1. alpha-Zn3V2O8: M06 computed widest gap in the density of states around E_F 5.120 eV, computed energy separation between the highest filled and lowest empty states 5.120 eV [experiment: band gap = 2.96 eV (powder, UV-vis absorption edge with integrating sphere)]